Computed values

When La3CAs (Pm-3m, cubic) is calculated with HISS+SOC, the computed E_gap is 0.0 eV.
When NaPd2H (Fd-3m, cubic) is calculated with DFT (LDA), the computed E_gap is 0.0 eV.
We ran DFT-HSE06 on Sr2BiSbO6 (R-3, rhombohedral) (under an applied pressure of 4 GPa) and found that its computed E_gap is 3.4 eV.
When AgMgAsS4 (I-4) is calculated with DFT-HSE06, the computed E_gap is 2.8 eV.
When VPd (Pmma) is calculated with DFT-HSE06, the computed E_gap is 0.0 eV.
We ran HSE06+D3(BJ) on NiSe2 (P-3m1) (-1.2% biaxial strain in the (0001) plane) and found that its computed E_gap is 0.0 eV.
We ran evGW0@PBEsol on GaAl3N4 (P3m1) and found that its computed E_gap is 5.1 eV. Experiment gives Al0.75Ga0.25N (alloy, wurtzite, P63mc) a band gap of 5.25 eV (film, 300 K, deep-UV photoluminescence).
We ran DFT-HSE06 on MgNiGa (I4mm, tetragonal) and found that its computed E_gap is 0.0 eV.
When PbSiO4 (I-4, tetragonal) is calculated with DFT-HSE06, the computed E_gap is 3.6 eV.
We ran GW (G₀W₀@r2SCAN) on CdZn3Se4 (R3m) and found that its computed E_gap is 2.0 eV. Experimentally, CdZn3Se4 (alloy, F-43m) has a band gap of 2.46 eV (film, 15 K, photoluminescence).
We ran rMS-RPBEl on MoSnPt2Se8 (P2/m, monoclinic) and found that its computed E_gap is 0.0 eV.
When Li2CdSnS4 (I-42m, tetragonal) ((001) in-plane biaxial strain of -3%) is calculated with DFT-HSE06, the computed E_gap is 3.1 eV. In the lab, unstrained Li2CdSnS4 (orthorhombic, Pmn21) shows a band gap of 3.26 eV.
When TiNbMoAl5 (P4/mmm, tetragonal) is calculated with DFT-HSE06, the computed E_gap is 0.0 eV.
We ran DFT-HSE06 on Li2PbF6 (P-31m, trigonal) and found that its computed E_gap is 5.3 eV.
We ran RS-DDH on Fr2PdH6 (Fm-3m, cubic) (under an applied pressure of 1 GPa) and found that its computed E_gap is 5.6 eV.
When Ge3Si5 (R3m, rhombohedral) (+0.8% [0001] uniaxial strain) is calculated with DFT-HSE06, the computed E_gap is 1.0 eV.
We ran DFT-HSE06 on Mg5S2Te3 (I-4m2) (+3.6% shear strain between [110] and [001]) and found that its computed E_gap is 3.1 eV.
We ran DFT-HSE06 on HgZnSeS (Cc) (-1.2% uniaxial strain along [010]) and found that its computed E_gap is 1.3 eV.
We ran rev-vdW-DF2 on SrNiCuSi (P-6m2, hexagonal) and found that its computed E_gap is 0.0 eV.
We ran vdW-DF3-opt1 on CaC2 (P42/mnm) and found that its computed E_gap is 1.7 eV.
We ran DFT-HSE06 on HfZr2GeO8 (Cmm2, orthorhombic) and found that its computed E_gap is 4.1 eV.
We ran DFT-HSE06 on V3Ag (Cmmm, orthorhombic) and found that its computed E_gap is 0.0 eV.
We ran HSE03 on HfNbO4 (I-4m2, tetragonal) (under an applied pressure of 16 GPa) and found that its computed E_gap is 0.0 eV.
When cubic ZrN (-1.2% [001] uniaxial strain) is calculated with DFT-HSE06, the computed E_gap is 0.0 eV. When unstrained ZrN (Fm-3m) is measured, the band gap is 0 eV (a metal, no gap).